DFT results

Task: estimate the PET-OMat-S (machine-learned potential) result for Al8Ir2Rh in Immm.
Answer: shear modulus (Hill average) 66.01 GPa, Young's modulus (Hill average) 172.3 GPa, Poisson's ratio (Hill average) 0.305, longitudinal speed of sound in a polycrystal 5.805 km/s, transverse speed of sound in a polycrystal 3.073 km/s and elastic Debye temperature 412.9 K

Q: What does SevenNet-l3i5 (machine-learned potential) give for Al2S2Se2Zn in P-42m?
A: The shear modulus (Hill average) is 26.11 GPa, the Young's modulus (Hill average) is 66.18 GPa, the elastic constant C11 is 70.93 GPa, the elastic constant C12 is 41.47 GPa, the elastic constant C13 is 34.30 GPa and the elastic constant C33 is 65.59 GPa.

Q: What does PET-MAD-S 1.6 (machine-learned potential) give for VTa2NbC4 in R3m?
A: The shear modulus (Hill average) is 149.6 GPa, the Young's modulus (Hill average) is 370.9 GPa, the elastic constant C11 is 429.3 GPa, the elastic constant C12 is 126.7 GPa, the elastic constant C13 is 160.5 GPa and the elastic constant C33 is 383.4 GPa.

Q: What does PET-MAD-S 1.6 (machine-learned potential) give for N5ScZr4 in I4/m?
A: The shear modulus (Hill average) is 143.6 GPa, the Young's modulus (Hill average) is 352.9 GPa, the elastic constant C11 is 451.8 GPa, the elastic constant C12 is 113.8 GPa, the elastic constant C13 is 83.64 GPa and the elastic constant C33 is 484.5 GPa.

Task: estimate the PET-OMat-S (machine-learned potential) result for AgNi5Rh3 in Fmm2.
Answer: shear modulus (Hill average) 73.65 GPa, Young's modulus (Hill average) 194.1 GPa, highest zone-centre vibration of the computed cell 246.8 cm⁻¹, Poisson's ratio (Hill average) 0.318, longitudinal speed of sound in a polycrystal 5.192 km/s and transverse speed of sound in a polycrystal 2.682 km/s

Q: What does PBEsol give for AuGeY in Cmc2_1?
A: The shear modulus (Hill average) is 53.09 GPa, the Young's modulus (Hill average) is 136.2 GPa, the Poisson's ratio (Hill average) is 0.283, the longitudinal speed of sound in a polycrystal is 4.232 km/s, the transverse speed of sound in a polycrystal is 2.330 km/s and the elastic Debye temperature is 283.4 K.
Experiment gives AuGeY (P63mc) a Debye temperature of 289 K (calorimetric, T^3 term of the low-temperature specific heat).

Q: What does PET-OMAD-S (machine-learned potential) give for Nb5Pd4Au in P4/mmm?
A: The shear modulus (Hill average) is 80.97 GPa, the Young's modulus (Hill average) is 211.9 GPa, the elastic constant C11 is 302.4 GPa, the elastic constant C12 is 103.0 GPa, the elastic constant C13 is 142.0 GPa and the elastic constant C33 is 285.1 GPa.

Task: estimate the MACE-MPA-0 (machine-learned potential) result for ordered Cd0.25Zn0.5Hg0.25S0.75Se0.25 in P1.
Answer: shear modulus (Hill average) 19.23 GPa, Young's modulus (Hill average) 51.47 GPa, highest zone-centre vibration of the computed cell 287.1 cm⁻¹, energy of mixing from CdZn3S3Se and CdHg3S3Se in the Cm structure 12.94 meV/atom, Poisson's ratio (Hill average) 0.339 and longitudinal speed of sound in a polycrystal 3.846 km/s